Simulation summary

With GGA-PBEsol, we obtain for a (110)-oriented surface of columbium (Nb) (d$_{slab}$ = 9.4 Å) a density of states within about 0.2 eV of the Fermi level of 1.349 states/eV per atom.
Calculations on RbH2ZnOI3 (Cc) with GGA-PBEsol yield a hole mass (harmonic mean over directions) of 0.854 m_e.
With GGA-PBEsol, we obtain for a (110)-oriented surface of CsCl-type RhY (d$_{slab}$ = 4.8 Å) a surface energy of 1.28 J/m2.
Calculations on the point defect $\mathrm{V_{Si}}$ (q = 0) (next to 4 Mo, 5 Si and 1 W) in MoWNbSi$_6$ (I4mm, no. 107) (supercell size: 36 atoms) with rSCAN yield a density of states within about 0.4 eV of the Fermi level of 0.322 states/eV per atom.
With LDA, we obtain for a two-dimensional structure of alpha-germanium(II) selenide (Pnma, no. 62) (2L) an electron affinity of 3.76 eV. In experiments on GeSe (Pnma), the electron affinity is 4.27 eV (ionisation energy less the band gap).
With GGA-PBE, we obtain for a (010)-oriented surface of SnGe$_2$SeTe$_2$ (Cm, no. 8) (d$_{slab}$ = 6.3 Å) a surface energy of 0.28 J/m2.
Calculations on the point defect $\mathrm{V_{N}}$ (q = 0) (site 5 of 6) in AlInBN$_3$ (Cm, no. 8) (supercell size: 36 atoms) with GGA-PBEsol yield a net spin moment of the cell of 1 μB and a largest spin moment on one atom of 0.095 μB.
Calculations on PtRbCsCl$_3$Br$_3$ (R3m, no. 160) with PET-OMAD-S (machine-learned potential) yield a shear modulus (Hill average) of 5.41 GPa, a Young's modulus (Hill average) of 13.78 GPa, an elastic constant C11 of 17.89 GPa, an elastic constant C12 of 6.60 GPa, an elastic constant C13 of 5.81 GPa and an elastic constant C33 of 18.60 GPa.
Calculations on ordered Ga$_{0.8}$Al$_{0.2}$As (Imm2, no. 44) with GGA-PBEsol yield a volume of 23.0 Å³/atom.
Calculations on LaY2TaO7 (Cmcm) with rSCAN (remark: doubtful: it includes the strain energy of another functional's geometry) yield an energy of mixing from La3TaO7 and Y3TaO7 in the Cmcm structure of -30.90 meV/atom.
With GGA-PBEsol, we obtain for ordered Sn$_{0.2}$Si$_{0.8}$C (R3m, no. 160) a lattice constant a of 3.177 Å, a lattice constant c of 39.23 Å, a density of 4.229 g/cm³, a mean distance to the nearest neighbour of 1.905 Å and a mean distance from Sn to its 4 nearest neighbours of 2.085 Å.
Calculations on the point defect $\mathrm{P_{C}}$ (next to 1 Hf and 3 Si) in HfSiC$_2$ (P3m1, no. 156) (with 8.33% phosphorus) with GGA-PBEsol (remark: doubtful) yield a net spin moment of the cell of 0.360 μB and a largest spin moment on one atom of 0.045 μB.
Calculations on the point defect $\mathrm{Si_{Sn}}$ in chalcopyrite SnBeAs$_2$ (site fraction 1/8) with revPBE yield a substitution energy of 0.12 eV.
Calculations on In substituting for W (site 2 of 2) in WN (P63/mmc) (1 in 16) with GGA-PBE yield a density of states within about 0.4 eV of the Fermi level of 0.316 states/eV per atom.
Calculations on a (010)-oriented surface of cotunnite (plumbous chloride) (d$_{slab}$ = 6.7 Å) with HSE06@PBE yield an ionization energy of 7.85 eV.
Calculations on the point defect $\mathrm{Cd_{In}}$ in ordered In$_{0.5}$Ga$_{0.5}$Te (R-3m, no. 166) (site fraction 1/13) with PET-MAD-S 1.6 (machine-learned potential) yield a substitution energy of -0.08 eV.